Simulation summary

[PBEsol] VNaCs2ClF5 (I4mm), AFM stacking of FM (001) layers: crystallographic density D_x = 4.158 g/cm3, mean distance to the closest neighbouring atom = 2.264 Å
[PBEsol] IrCu5 (Cmmm): crystallographic density D_x = 11.87 g/cm3, mean distance to the closest neighbouring atom = 2.516 Å, unit-cell edge length a = 3.696 Å, cell length b = 10.61 Å, lattice constant c = 3.638 Å, mean Cu-site bond distance (CN = 8) = 2.543 Å
[PBEsol] HgGeS (Cmcm): crystallographic density D_x = 7.075 g/cm3, mean distance to the closest neighbouring atom = 2.632 Å, unit-cell edge length a = 3.703 Å, cell length b = 20.37 Å, lattice constant c = 3.801 Å, mean S-site bond distance (CN = 5) = 2.613 Å
[PBEsol] MnGe2 (P4/mmm), AFM stacking of FM (110) layers: crystallographic density D_x = 7.685 g/cm3, mean distance to the closest neighbouring atom = 2.469 Å
[r2SCAN] Mg4Ir3RhPt4Zn4 (P-43m): crystallographic density D_x = 13.21 g/cm3, mean distance to the closest neighbouring atom = 2.644 Å, unit-cell edge length a = 6.114 Å, mean Mg-site bond distance (CN = 8) = 2.648 Å
[r2SCAN] Pt3Pd5V4 (C2): crystallographic density D_x = 12.82 g/cm3, mean distance to the closest neighbouring atom = 2.661 Å, unit-cell edge length a = 9.014 Å, cell length b = 8.328 Å, lattice constant c = 4.650 Å, conventional-cell β = 101.3 deg
[r2SCAN] ZnGaRu4Sc2 (P4/mmm): crystallographic density D_x = 8.804 g/cm3, mean distance to the closest neighbouring atom = 2.674 Å, unit-cell edge length a = 4.377 Å, lattice constant c = 6.196 Å, mean Zn-site bond distance (CN = 8) = 2.696 Å
[r2SCAN] Ga3AlN3P (Ima2): crystallographic density D_x = 4.845 g/cm3, mean distance to the closest neighbouring atom = 1.993 Å, unit-cell edge length a = 6.674 Å, cell length b = 6.744 Å, lattice constant c = 9.418 Å
[r2SCAN] FeTi3S6 (R-3): crystallographic density D_x = 3.962 g/cm3, mean distance to the closest neighbouring atom = 2.348 Å, unit-cell edge length a = 5.845 Å, lattice constant c = 16.66 Å, mean Fe-site bond distance (CN = 6) = 2.313 Å
[HSE06+D3] Sn4H6Cl10Si4 (P-1): crystallographic density D_x = 2.374 g/cm3, mean distance to the closest neighbouring atom = 1.904 Å, unit-cell edge length a = 6.998 Å, cell length b = 9.674 Å, lattice constant c = 10.17 Å, mean first-shell distance ⟨R⟩ for the Sn site = 1.706 Å
[PBEsol] ScMnCu2 (P4/mmm): crystallographic density D_x = 6.897 g/cm3, mean distance to the closest neighbouring atom = 2.678 Å, unit-cell edge length a = 3.788 Å, lattice constant c = 3.809 Å, mean Cu-site bond distance (CN = 12) = 2.683 Å
[r2SCAN] IrSi (Pmmn): crystallographic density D_x = 13.43 g/cm3, mean distance to the closest neighbouring atom = 2.430 Å, unit-cell edge length a = 2.863 Å, cell length b = 3.672 Å, lattice constant c = 5.183 Å, mean Ir-site bond distance (CN = 10) = 2.683 Å; vs experiment: IrSi (Pnma): density 13.1 g/cm³
[r2SCAN] ZnMgO2 (Pmn2_1): crystallographic density D_x = 4.273 g/cm3, mean distance to the closest neighbouring atom = 1.966 Å
[PBEsol] Zn4SrSb4 (I4/m): crystallographic density D_x = 6.762 g/cm3, mean distance to the closest neighbouring atom = 2.812 Å, unit-cell edge length a = 8.877 Å, lattice constant c = 5.212 Å, mean Zn-site bond distance (CN = 4) = 2.787 Å
[rev-vdW-DF2] TaW2S4Te2 (P3m1): crystallographic density D_x = 8.238 g/cm3, mean distance to the closest neighbouring atom = 2.563 Å, unit-cell edge length a = 3.254 Å, lattice constant c = 20.49 Å, mean Ta-site bond distance (CN = 6) = 2.818 Å
[r2SCAN] Ga2HgMnSr (P4/mmm): crystallographic density D_x = 6.939 g/cm3, mean distance to the closest neighbouring atom = 2.607 Å, unit-cell edge length a = 4.741 Å, lattice constant c = 5.138 Å, mean Mn-site bond distance (CN = 6) = 2.437 Å
[PBEsol] LuPo (Fm-3m): crystallographic density D_x = 10.97 g/cm3, mean distance to the closest neighbouring atom = 3.074 Å, unit-cell edge length a = 6.148 Å, mean Lu-site bond distance (CN = 6) = 3.074 Å; vs experiment: a = 6.159 Å (X-ray diffraction)
[r2SCAN+D3(BJ)] ZrP2O6H2 (P-3m1): crystallographic density D_x = 3.076 g/cm3, mean distance to the closest neighbouring atom = 1.521 Å, unit-cell edge length a = 5.459 Å, lattice constant c = 5.254 Å, mean first-shell distance ⟨R⟩ for the H site = 1.389 Å; vs experiment: a = 5.418, c = 5.579 Å (diffraction)
[r2SCAN] NbTiN (P4/nmm): crystallographic density D_x = 6.711 g/cm3, mean distance to the closest neighbouring atom = 2.109 Å, unit-cell edge length a = 2.944 Å, lattice constant c = 8.835 Å, mean Ti-site bond distance (CN = 5) = 2.088 Å
[PBEsol] PtLa2Ba (R-3m): crystallographic density D_x = 6.554 g/cm3, mean distance to the closest neighbouring atom = 3.226 Å, unit-cell edge length a = 4.226 Å, lattice constant c = 29.98 Å, mean Pt-site bond distance (CN = 6) = 2.895 Å
[HSE06] ScTlO2 (Ima2): crystallographic density D_x = 6.379 g/cm3, mean distance to the closest neighbouring atom = 2.134 Å, unit-cell edge length a = 6.147 Å, cell length b = 8.466 Å, lattice constant c = 5.629 Å, mean Sc-site bond distance (CN = 4) = 1.991 Å
[PBEsol] BaLa2Ir (R-3m): crystallographic density D_x = 6.556 g/cm3, mean distance to the closest neighbouring atom = 3.185 Å, unit-cell edge length a = 4.211 Å, lattice constant c = 30.06 Å, mean Ir-site bond distance (CN = 6) = 2.843 Å
[r2SCAN] MnOF (P4_12_12) (remark: not the ground state): crystallographic density D_x = 4.665 g/cm3, mean distance to the closest neighbouring atom = 1.914 Å, unit-cell edge length a = 4.559 Å, lattice constant c = 6.160 Å, mean Mn-site bond distance (CN = 6) = 1.994 Å
[HSE06] SnCdMg4S6 (P2/m): crystallographic density D_x = 3.752 g/cm3, mean distance to the closest neighbouring atom = 2.634 Å, unit-cell edge length a = 6.526 Å, cell length b = 3.772 Å, lattice constant c = 9.362 Å, conventional-cell β = 90.11 deg
[r2SCAN] Ni3VSe4 (Ima2) (remark: doubtful): crystallographic density D_x = 5.846 g/cm3, mean distance to the closest neighbouring atom = 2.334 Å, unit-cell edge length a = 7.544 Å, cell length b = 7.691 Å, lattice constant c = 10.63 Å
[HSE06+D3] C16H48Ge4Ga2P2 (P-1): crystallographic density D_x = 1.679 g/cm3, mean distance to the closest neighbouring atom = 1.196 Å, unit-cell edge length a = 9.050 Å, cell length b = 9.376 Å, lattice constant c = 9.614 Å, mean Ga-site bond distance (CN = 2) = 1.979 Å
[HSE06] AuNa4I5 (R-3m): crystallographic density D_x = 4.684 g/cm3, mean distance to the closest neighbouring atom = 3.181 Å, unit-cell edge length a = 4.532 Å, lattice constant c = 55.21 Å, mean Au-site bond distance (CN = 6) = 3.072 Å
[r2SCAN] Ga3Al3N4Sb2 (P3m1): crystallographic density D_x = 5.064 g/cm3, mean distance to the closest neighbouring atom = 2.063 Å, unit-cell edge length a = 3.119 Å, lattice constant c = 22.95 Å, mean Sb-site bond distance (CN = 4) = 3.032 Å
[PBEsol] Pd3Co3FeMn (P4mm): crystallographic density D_x = 10.08 g/cm3, mean distance to the closest neighbouring atom = 2.506 Å, unit-cell edge length a = 3.731 Å, lattice constant c = 7.178 Å, mean Pd-site bond distance (CN = 12) = 2.662 Å
[PBEsol] Co3NbV2 (P4/mmm): crystallographic density D_x = 8.402 g/cm3, mean distance to the closest neighbouring atom = 2.457 Å, unit-cell edge length a = 2.779 Å, lattice constant c = 9.513 Å, mean Co-site bond distance (CN = 12) = 2.614 Å
[rev-vdW-DF2] HfVSe4 (P21/m), spins alternating (010) planes: crystallographic density D_x = 6.807 g/cm3, mean distance to the closest neighbouring atom = 2.546 Å
[r2SCAN] Ni2CoHf3Si3 (P3m1): crystallographic density D_x = 9.083 g/cm3, mean distance to the closest neighbouring atom = 2.391 Å, unit-cell edge length a = 3.798 Å, lattice constant c = 11.65 Å, mean first-shell distance ⟨R⟩ for the Hf site = 2.832 Å